Benchmark for Ba2Y2CuPtO8 (Pnma)

Volume. Calculations give 13.86 Å³/atom with r2SCAN+U and 13.85 Å³/atom with r2SCAN. Experiment gives 13.83 Å³/atom (diffraction).